ZnPtF6 (R-3): theory against experiment

### Lattice constant c
| source | value | notes |
|---|---|---|
| PBEsol | 13.73 Å | calculated |
| r2SCAN | 13.79 Å | calculated |
| PBE | 13.86 Å | calculated |
| measured | 13.83 Å | LiSbF6 type, powder |
| measured | 13.82 Å | diffraction |

### Density
| source | value | notes |
|---|---|---|
| PBE0 | 5.97 g/cm³ | calculated |
| HSE06 | 5.96 g/cm³ | calculated |
| PBE | 5.831 g/cm³ | calculated |
| r2SCAN | 6.32 g/cm³ | calculated |
| r2SCAN+rVV10 | 6.54 g/cm³ | calculated |
| PBEsol | 6.304 g/cm³ | calculated |
| measured | 6.31 g/cm³ | LiSbF6 type, powder |

### Volume
| source | value | notes |
|---|---|---|
| vdW-DF-C09 | 11.83 Å³/atom | calculated |
| PBE0 | 13.03 Å³/atom | calculated |
| PBE | 13.33 Å³/atom | calculated |
| MACE-MPA-0 (machine-learned potential) | 13.49 Å³/atom | calculated |
| PET-OMat-S+D3(BJ) (machine-learned potential) | 12.62 Å³/atom | calculated |
| PBEsol+U | 11.92 Å³/atom | calculated |
| PW91 | 13.26 Å³/atom | calculated |
| PBEsol | 12.33 Å³/atom | calculated |
| r2SCAN | 12.29 Å³/atom | calculated |
| HSE06 | 13.02 Å³/atom | calculated |
| vdW-DF-cx | 12.32 Å³/atom | calculated |
| PET-OMat-S (machine-learned potential) | 13.23 Å³/atom | calculated |
| r2SCAN+rVV10 | 11.88 Å³/atom | calculated |
| WC | 12.27 Å³/atom | calculated |
| measured | 12.37 Å³/atom | diffraction |

### Lattice constant a
| source | value | notes |
|---|---|---|
| PBE | 5.145 Å | calculated |
| r2SCAN | 4.97 Å | calculated |
| PBEsol | 4.989 Å | calculated |
| measured | 4.98 Å | diffraction |